Computed values

At the N12 level, IrNi (P4/mmm) (on the lattice of IrRh) shows a total magnetic moment per atom of 0.0 μB/atom.
At the N12 level, Ti3Ru2Ir (#123) shows an enthalpy of formation of -0.7 eV atom⁻¹.
According to DFT (PBEsol), Cs2Au2ZrS3Se (#1) (remark: doubtful) has an orientationally averaged effective hole mass (harmonic average) of 0.729 mₑ.
At the r2SCAN meta-GGA level, Li2ScGaTe4 (#82) shows a mass per unit volume of 4.132 g/cm³, a mean nearest-neighbor separation of 2.695 Å, a lattice parameter along the a axis of 6.438 Å, a lattice parameter c of 12.39 Å and an average nearest-neighbor distance at the 4-coordinate Sc site of 2.792 Å.
According to PET-OMAD-S+D3(BJ) (machine-learned potential), In2AlP2As (I-4m2) (+1.6% biaxial strain in the (001) plane) has an elastic strain energy of 3.033 meV atom⁻¹ and an average in-plane stress (tensile positive) of 1.266 GPa.
At the DFT (PBEsol) level, Ca2PdO4 (#65) shows a lowest optical-branch frequency at the BZ center (negative for an imaginary mode) of 128.5 cm-1, a mean clamped-ion dielectric constant of 4.832 and a mean long-wavelength refractive index of 2.198.
According to BEEF-vdW, CuBiTe (#31) has an enthalpy of formation of 0.0 eV atom⁻¹.
According to B1WC, ordered Si0.5Ge0.5 (#166) ((0001) biaxial strain, ε_∥ = +1.5%, ε_⊥ = 0) has a calculated lowest direct band-gap energy E_dir of 1.044 eV.
At the DFT (PBEsol) level, ordered Ga0.75Al0.25As (#8) shows a lowest optical-branch frequency at the BZ center (negative for an imaginary mode) of 50.09 cm-1.
According to DFT-LDA, PdCu3 (#166) has a V/N of 12 Å³ per atom. Experiment gives PdCu3 (P4/mmm) a volume of 12.50 Å³/atom (diffraction).
At the DFT (PBEsol) level, ordered Cs0.2Rb0.8Cl (#71) shows a V/N of 36 Å³ per atom.
According to AM05, RhCu2Ag2 (#12) has a V/N of 14 Å³ per atom.
At the MN12-SX level, InAlO3 (#160) shows a calculated band gap E_g of 3.4 eV.
At the HSE06 hybrid DFT level, Ga2STe2 (#109) shows a calculated lowest direct band-gap energy E_dir of 1.759 eV.
According to DFT (PBEsol), In3Ga2AlSb6 (#115) has a stiffness matrix element C44 of 29.66 GPa, a Poisson's ratio (Voigt–Reuss–Hill average) of 0.284, an estimated Vickers hardness (empirical correlation) of 3.464 GPa, a polycrystalline longitudinal sound velocity of 3.746 km/s, a transverse sound velocity v_t of the polycrystalline aggregate of 2.057 km/s and a Debye characteristic temperature from elastic data of 215.7 K.
According to rVV10, 2H-VS2 (#194) has a total magnetic moment per atom of 0.3 μB/atom.
At the AM05 level, Zr3Nb3C4 (#5) shows a V/N of 14 Å³ per atom.
At the HSE12 level, Cs2La2SSe3 (#156) shows a calculated band gap E_g of 3.3 eV.
At the vdW-DF-cx level, TiTaGaAl (#47) shows a lowest optical-branch frequency at the BZ center (negative for an imaginary mode) of 149.9 cm-1.
At the EAM (force field) level, ordered W0.625Mo0.375 (#115) shows a VRH shear modulus G of 128.9 GPa, an aggregate Young's modulus Y (VRH) of 335.2 GPa, a stiffness matrix element C11 of 518.7 GPa, a stiffness matrix element C12 of 162.3 GPa, a stiffness matrix element C13 of 162.8 GPa and a stiffness matrix element C33 of 505.2 GPa.
According to DFT (PBEsol), VFeCoZn (F-43m) has a V/N of 11 Å³ per atom.
At the HSE06 hybrid DFT level, La2In3Ge (#25) shows a V/N of 28 Å³ per atom.
At the r2SCAN meta-GGA level, Ti2ZrC3 (#71) shows a V/N of 11 Å³ per atom.
According to DFT (PBEsol), ZrSn2 (#140) has a density of electronic states g(E) within roughly 0.2 eV on either side of the Fermi level of 0.504 states/eV per atom, a stiffness matrix element C11 of 54.32 GPa, a stiffness matrix element C12 of 64.79 GPa, a stiffness matrix element C13 of 30.18 GPa, a stiffness matrix element C33 of 101.4 GPa and a stiffness matrix element C44 of 42.06 GPa.
At the r2SCAN meta-GGA level, Al6P5Sb (#156) shows a calculated band gap E_g of 0.5 eV.
At the PET-OMat-S (machine-learned potential) level, NaLi2ScP2 (P-3m1) shows a V/N of 17 Å³ per atom.
According to DFT (PBEsol), HfTiAl6 (P4/mmm) has a density of electronic states g(E) within roughly 0.2 eV on either side of the Fermi level of 0.549 states/eV per atom, a VRH shear modulus G of 70.37 GPa, an aggregate Young's modulus Y (VRH) of 174.3 GPa, a stiffness matrix element C11 of 187.3 GPa, a stiffness matrix element C12 of 74.98 GPa and a stiffness matrix element C13 of 71.48 GPa.
At the AM05 level, Al3BP3Sb (Pmm2) shows a density of electronic states g(E) within roughly 0.4 eV on either side of the Fermi level of 0.091 states/eV per atom.
According to HSE06 hybrid DFT, Cd4Mg2STe5 (#156) has an enthalpy of formation of -0.8 eV atom⁻¹.
At the PET-MAD-S 1.6 (machine-learned potential) level, CaCdF4 (#123) (SL with (m, n) = (1, 1)) shows a V/N of 13 Å³ per atom.
According to HSE06 hybrid DFT, Ti2Al5Ag (#38) has a total magnetic moment per atom of 0.2 μB/atom.
At the LAK level, Pb4CdS3Se2 (#160) (remark: doubtful: it includes the strain energy of another functional's geometry) shows an enthalpy of formation of -0.7 eV atom⁻¹.